DFT results

r2SCAN predicts that CaPdSi [P2₁/c] (remark: metallic, and in good metals electrons carry most of the heat) has an electronic thermal conductivity from the Wiedemann–Franz law at 300 K of 11 W/(m K), a Pugh's ratio B/G of 1.91, a longitudinal wave velocity of 4.81 km s⁻¹, a shear wave velocity of 2.67 km s⁻¹, a vm of 2.98 km s⁻¹, a θD of 329 K and a minimum lattice thermal conductivity κ_min of 0.78 W/(m K).
r2SCAN predicts that Sb₃SiTi₂ [P4̄m2] (remark: metallic, and in good metals electrons carry most of the heat) has an electronic thermal conductivity from the Wiedemann–Franz law at 300 K of 19 W/(m K), a Pugh's ratio B/G of 1.44, a longitudinal wave velocity of 5.38 km s⁻¹, a shear wave velocity of 3.23 km s⁻¹, a vm of 3.58 km s⁻¹, a θD of 393 K and a minimum lattice thermal conductivity κ_min of 0.90 W/(m K).
r2SCAN gives HfPd₂Ti₃ [P4mm] (remark: metallic, and in good metals electrons carry most of the heat) an electronic thermal conductivity from the Wiedemann–Franz law at 300 K of 34 W/(m K), a Pugh's ratio B/G of 2.57, a longitudinal wave velocity of 5.07 km s⁻¹, a shear wave velocity of 2.57 km s⁻¹, a vm of 2.88 km s⁻¹, a θD of 334 K and a minimum lattice thermal conductivity κ_min of 0.87 W/(m K).
r2SCAN gives AlNTaTi [P6̄m2] (remark: metallic, and in good metals electrons carry most of the heat) an electronic thermal conductivity from the Wiedemann–Franz law at 300 K of 28 W/(m K), a Pugh's ratio B/G of 1.67, a longitudinal wave velocity of 6.50 km s⁻¹, a shear wave velocity of 3.75 km s⁻¹, a vm of 4.16 km s⁻¹, a θD of 522 K and a minimum lattice thermal conductivity κ_min of 1.4 W/(m K).
r2SCAN predicts that AlRh₇ [Fm3̄m] (remark: metallic, and in good metals electrons carry most of the heat) has an electronic thermal conductivity from the Wiedemann–Franz law at 300 K of 90 W/(m K), a Pugh's ratio B/G of 1.87, a longitudinal wave velocity of 6.31 km s⁻¹, a shear wave velocity of 3.52 km s⁻¹, a vm of 3.92 km s⁻¹, a θD of 489 K and a minimum lattice thermal conductivity κ_min of 1.3 W/(m K).
r2SCAN gives L10 HgPt (remark: metallic, and in good metals electrons carry most of the heat) an electronic thermal conductivity from the Wiedemann–Franz law at 300 K of 160 W/(m K), a Pugh's ratio B/G of 4.49, a longitudinal wave velocity of 3.37 km s⁻¹, a shear wave velocity of 1.40 km s⁻¹, a vm of 1.58 km s⁻¹, a θD of 181 K and a minimum lattice thermal conductivity κ_min of 0.51 W/(m K). In the lab, HgPt (tetragonally distorted cubic, P4/mmm) shows a Debye temperature of 206 K (from recoil-free fraction, two-phase HgPt + Hg2Pt sample, 199Hg Mössbauer spectroscopy).
r2SCAN predicts that Hf4SnAsN2 [P-6m2] (remark: metallic, and in good metals electrons carry most of the heat) has an electronic thermal conductivity from the Wiedemann–Franz law at 300 K of 34 W/(m K), a Pugh's ratio B/G of 1.81, a longitudinal wave velocity of 4.96 km s⁻¹, a shear wave velocity of 2.80 km s⁻¹, a vm of 3.11 km s⁻¹, a θD of 368 K and a minimum lattice thermal conductivity κ_min of 0.93 W/(m K).
r2SCAN predicts that AsPt₅Y [P4/mmm] (remark: metallic, and in good metals electrons carry most of the heat) has an electronic thermal conductivity at 300 K from the Wiedemann–Franz law (PBEsol) of 36 W/(m K), a Pugh's ratio B/G of 3.33, a longitudinal wave velocity of 4.11 km s⁻¹, a shear wave velocity of 1.90 km s⁻¹, a vm of 2.14 km s⁻¹, a θD of 248 K and a minimum lattice thermal conductivity κ_min of 0.67 W/(m K).
r2SCAN gives Gd2Co2Al [Immm] (remark: metallic, and in good metals electrons carry most of the heat) an electronic thermal conductivity at 300 K from the Wiedemann–Franz law (PBEsol) of 11 W/(m K), a Pugh's ratio B/G of 2.61, a longitudinal wave velocity of 3.88 km s⁻¹, a shear wave velocity of 1.95 km s⁻¹, a vm of 2.19 km s⁻¹, a θD of 244 K and a minimum lattice thermal conductivity κ_min of 0.60 W/(m K).
r2SCAN gives Al₃Ga₂Mg₃Pd [P6̄2m] (remark: metallic, and in good metals electrons carry most of the heat) an electronic thermal conductivity from the Wiedemann–Franz law at 300 K of 60 W/(m K), a Pugh's ratio B/G of 3.83, a longitudinal wave velocity of 4.97 km s⁻¹, a shear wave velocity of 2.19 km s⁻¹, a vm of 2.47 km s⁻¹, a θD of 282 K and a minimum lattice thermal conductivity κ_min of 0.76 W/(m K).
r2SCAN predicts that RuV₄W [P4/mmm] (remark: metallic, and in good metals electrons carry most of the heat) has an electronic thermal conductivity from the Wiedemann–Franz law at 300 K of 85 W/(m K), a Pugh's ratio B/G of 2.80, a longitudinal wave velocity of 6.01 km s⁻¹, a shear wave velocity of 2.96 km s⁻¹, a vm of 3.32 km s⁻¹, a θD of 414 K and a minimum lattice thermal conductivity κ_min of 1.2 W/(m K).
r2SCAN gives AlErPd [P6̄2m] (remark: metallic, and in good metals electrons carry most of the heat) an electronic thermal conductivity from the Wiedemann–Franz law at 300 K of 24 W/(m K), a Pugh's ratio B/G of 3.13, a longitudinal wave velocity of 4.21 km s⁻¹, a shear wave velocity of 1.99 km s⁻¹, a vm of 2.24 km s⁻¹, a θD of 249 K and a minimum lattice thermal conductivity κ_min of 0.63 W/(m K).
r2SCAN gives AlGa₃Pd₄Sr₂ [P4̄m2] (remark: metallic, and in good metals electrons carry most of the heat) an electronic thermal conductivity from the Wiedemann–Franz law at 300 K of 25 W/(m K), a Pugh's ratio B/G of 4.23, a longitudinal wave velocity of 4.05 km s⁻¹, a shear wave velocity of 1.72 km s⁻¹, a vm of 1.94 km s⁻¹, a θD of 213 K and a minimum lattice thermal conductivity κ_min of 0.57 W/(m K).
r2SCAN predicts that AgAl₅ [P1̄] (remark: metallic, and in good metals electrons carry most of the heat) has an electronic thermal conductivity at 300 K from the Wiedemann–Franz law (PBEsol) of 130 W/(m K), a Pugh's ratio B/G of 2.39, a longitudinal wave velocity of 5.99 km s⁻¹, a shear wave velocity of 3.10 km s⁻¹, a vm of 3.47 km s⁻¹, a θD of 409 K and a minimum lattice thermal conductivity κ_min of 1.1 W/(m K).
r2SCAN predicts that Ga₄HfV₂ [I4/mmm] (remark: metallic, and in good metals electrons carry most of the heat) has an electronic thermal conductivity from the Wiedemann–Franz law at 300 K of 18 W/(m K), a Pugh's ratio B/G of 1.37, a longitudinal wave velocity of 5.43 km s⁻¹, a shear wave velocity of 3.30 km s⁻¹, a vm of 3.65 km s⁻¹, a θD of 437 K and a minimum lattice thermal conductivity κ_min of 1.1 W/(m K). As measured, it has a Debye temperature of 419 K (calorimetric, low-temperature heat capacity).
r2SCAN gives Al₂CoTi [P4/mmm] (remark: metallic, and in good metals electrons carry most of the heat) an electronic thermal conductivity from the Wiedemann–Franz law at 300 K of 49 W/(m K), a Pugh's ratio B/G of 1.40, a longitudinal wave velocity of 7.18 km s⁻¹, a shear wave velocity of 4.34 km s⁻¹, a vm of 4.80 km s⁻¹, a θD of 596 K and a minimum lattice thermal conductivity κ_min of 1.5 W/(m K).
r2SCAN gives YNi4As2 [P42/mnm] (remark: metallic, and in good metals electrons carry most of the heat) an electronic thermal conductivity from the Wiedemann–Franz law at 300 K of 18 W/(m K), a Pugh's ratio B/G of 2.31, a longitudinal wave velocity of 5.59 km s⁻¹, a shear wave velocity of 2.93 km s⁻¹, a vm of 3.27 km s⁻¹, a θD of 406 K and a minimum lattice thermal conductivity κ_min of 1.1 W/(m K).
r2SCAN predicts that HfN₃Y₂ [P3̄m1] (remark: metallic, and in good metals electrons carry most of the heat) has an electronic thermal conductivity from the Wiedemann–Franz law at 300 K of 47 W/(m K), a Pugh's ratio B/G of 1.36, a longitudinal wave velocity of 7.02 km s⁻¹, a shear wave velocity of 4.28 km s⁻¹, a vm of 4.73 km s⁻¹, a θD of 592 K and a minimum lattice thermal conductivity κ_min of 1.5 W/(m K).
r2SCAN predicts that AlCa₂Rh₃ [R3̄m] (remark: metallic, and in good metals electrons carry most of the heat) has an electronic thermal conductivity from the Wiedemann–Franz law at 300 K of 28 W/(m K), a Pugh's ratio B/G of 2.48, a longitudinal wave velocity of 5.22 km s⁻¹, a shear wave velocity of 2.67 km s⁻¹, a vm of 2.99 km s⁻¹, a θD of 342 K and a minimum lattice thermal conductivity κ_min of 0.86 W/(m K).
r2SCAN predicts that GaGeLaZn₂ [Imm2] (remark: metallic, and in good metals electrons carry most of the heat) has an electronic thermal conductivity from the Wiedemann–Franz law at 300 K of 20 W/(m K), a Pugh's ratio B/G of 1.90, a longitudinal wave velocity of 4.37 km s⁻¹, a shear wave velocity of 2.43 km s⁻¹, a vm of 2.71 km s⁻¹, a θD of 299 K and a minimum lattice thermal conductivity κ_min of 0.71 W/(m K).
r2SCAN predicts that LiMgPtSn [F4̄3m] (remark: metallic, and in good metals electrons carry most of the heat) has an electronic thermal conductivity from the Wiedemann–Franz law at 300 K of 82 W/(m K), a Pugh's ratio B/G of 2.20, a longitudinal wave velocity of 4.29 km s⁻¹, a shear wave velocity of 2.28 km s⁻¹, a vm of 2.55 km s⁻¹, a θD of 297 K and a minimum lattice thermal conductivity κ_min of 0.75 W/(m K).
r2SCAN gives ScTeZr [P4/nmm] (remark: metallic, and in good metals electrons carry most of the heat) an electronic thermal conductivity from the Wiedemann–Franz law at 300 K of 25 W/(m K), a Pugh's ratio B/G of 3.37, a longitudinal wave velocity of 4.44 km s⁻¹, a shear wave velocity of 2.05 km s⁻¹, a vm of 2.31 km s⁻¹, a θD of 242 K and a minimum lattice thermal conductivity κ_min of 0.59 W/(m K).
r2SCAN gives MgTiCu4In2 [P4/mmm] (remark: metallic, and in good metals electrons carry most of the heat) an electronic thermal conductivity from the Wiedemann–Franz law at 300 K of 40 W/(m K), a Pugh's ratio B/G of 2.38, a longitudinal wave velocity of 4.71 km s⁻¹, a shear wave velocity of 2.45 km s⁻¹, a vm of 2.74 km s⁻¹, a θD of 328 K and a minimum lattice thermal conductivity κ_min of 0.87 W/(m K).
r2SCAN gives AlNi₂Si [P6₃/mmc] (remark: metallic, and in good metals electrons carry most of the heat) an electronic thermal conductivity from the Wiedemann–Franz law at 300 K of 130 W/(m K), a Pugh's ratio B/G of 1.88, a longitudinal wave velocity of 7.22 km s⁻¹, a shear wave velocity of 4.03 km s⁻¹, a vm of 4.49 km s⁻¹, a θD of 584 K and a minimum lattice thermal conductivity κ_min of 1.6 W/(m K).